Calculated properties

When a 2D sheet of MnSn2O2Cl2 [C2/m] (2 layers) is calculated with r2SCAN+rVV10 (remark: not the ground state), the computed band gap E_g is 1.83 eV.
We ran r2SCAN+rVV10 on a (110)-oriented TiCo2Al2 surface [I4mm] (11.9 Å film) (remark: doubtful: it includes the strain energy of another functional's geometry) and found that its specific surface energy is 2.36 J m⁻².
We ran r²SCAN on a (10-10)-oriented Zr2NbCN2 surface [P-3m1] (11.1 Å film) and found that its workfunction is 3.36 eV.
When a (110)-oriented HfNb2CN2 surface [I4mm] (11.1 Å film) is calculated with r²SCAN, the DOS within ~0.2 eV of E_F is 0.250 states/eV per atom.
We ran r²SCAN on a (11-20)-oriented film of Cs3K2AuAs2 (about 9 Å thick (on the ordered crystal's own axes), with In for the outermost Au) and found that its ionization potential is 2.45 eV.
We ran r2SCAN+D3(BJ)-ATM on Cu incorporated on the Au sublattice (Cu_Au) in L21 ZrAu2In (1 in 16) and found that its DOS within ~0.4 eV of E_F is 0.328 states/eV per atom.
When Pb incorporated on the Sn sublattice (Pb_Sn) in UAu2Sn [R-3m] (1 in 8) is calculated with GGA-PBEsol, the lattice parameter along the a axis is 4.923 angstrom, the lattice constant c is 12.03 angstrom, the mean dopant–neighbour distance over the 8 closest atoms is 3.048 angstrom and the lattice volume change on a per-atom basis is 0.535 %.
We ran r²SCAN on a neutral missing Ca atom (v_Ca) (3-fold site) in Ca2S [R-3m] (24-atom cell) and found that its DOS within ~0.4 eV of E_F is 0.391 states/eV per atom.
We ran HSE on a neutral missing Tl atom (v_Tl) (site 2 of 2) in FrTl2In [P21/m] (32-atom cell) and found that its DOS within ~0.4 eV of E_F is 0.400 states/eV per atom.
When a (001)-oriented film of Fe3Co4 (about 10 Å thick ({100} on the underlying cubic axes), with Ni for the outermost Co) is calculated with WC, the workfunction is 4.24 eV.
We ran GGA-PBEsol on PtPdTeSe3 [Pc] and found that its formation energy per atom is -0.26 eV/atom.
We ran r²SCAN on SrRh2O6 [P-31m] and found that its lattice parameter along the a axis is 5.184 angstrom and its lattice constant c is 5.337 angstrom.
When MnBiS2Cl [Pnma] is calculated with r²SCAN (remark: not the ground state), the lattice parameter along the a axis is 9.461 angstrom, the unit cell dimension b is 3.887 angstrom and the lattice constant c is 12.37 angstrom. When it is measured, a = 9.502, b = 3.88, c = 12.305 Å (diffraction, on the paper's own axes).
We ran r2SCAN+D3(BJ)-ATM on 211 MAX phase Ti2AlC and found that its DOS within ~0.4 eV of E_F is 0.364 states/eV per atom.
When a neutral Ge-on-Ni antisite (Ge_Ni) in Pt2Ni2GeSi [P4mm] (24-atom cell) is calculated with GGA-PBEsol, the DOS within ~0.4 eV of E_F is 0.409 states/eV per atom.
We ran TM on La4In3GaO12 [P-1] (remark: doubtful: it includes the strain energy of another functional's geometry) and found that its E_mix (ref. LaInO3 and LaGaO3, both Pnma) is 16.66 meV atom⁻¹.
We ran r²SCAN on BaSrVO4 [Cmcm] and found that its formation energy per atom is -3.02 eV/atom.
We ran rVV10 on a neutral missing H atom (v_H) (site 1 of 2) in N2H3I3 [P21/m] (32-atom cell) (remark: doubtful) and found that its computed largest eigenvalue gap in the neighborhood of the Fermi level is 0.490 eV.
When Sr2HfZrSb4 [P2/m] is calculated with r²SCAN (remark: doubtful), the DOS within ~0.4 eV of E_F is 0.192 states/eV per atom.
When TaWSi [P-62m] is calculated with GGA-PBEsol, the DOS within ~0.4 eV of E_F is 0.367 states/eV per atom.
When a neutral missing Ti atom (v_Ti) in TiCoGe2 [P4/nmm] (32-atom cell, from the pure elements) is calculated with HSE (remark: doubtful: it includes the strain energy of another functional's geometry), the E_form is 2.96 eV.
We ran SevenNet-l3i5 (machine-learned potential) on Pt incorporated on the Ag sublattice (Pt_Ag) in Ni3AgCu2Sn2 [P-4m2] (1 in 4) and found that its ΔE_sub is -1.06 eV.
We ran r²SCAN on In incorporated on the Ge sublattice (In_Ge) (5-fold site) in Ba2MgAu4Ge3 [C222] (1 in 9) and found that its DOS within ~0.4 eV of E_F is 0.423 states/eV per atom.
We ran r²SCAN on Cu incorporated on the Pd sublattice (Cu_Pd) in W2Ir9Pd [P4/mmm] (1 in 4) and found that its DOS within ~0.4 eV of E_F is 0.606 states/eV per atom.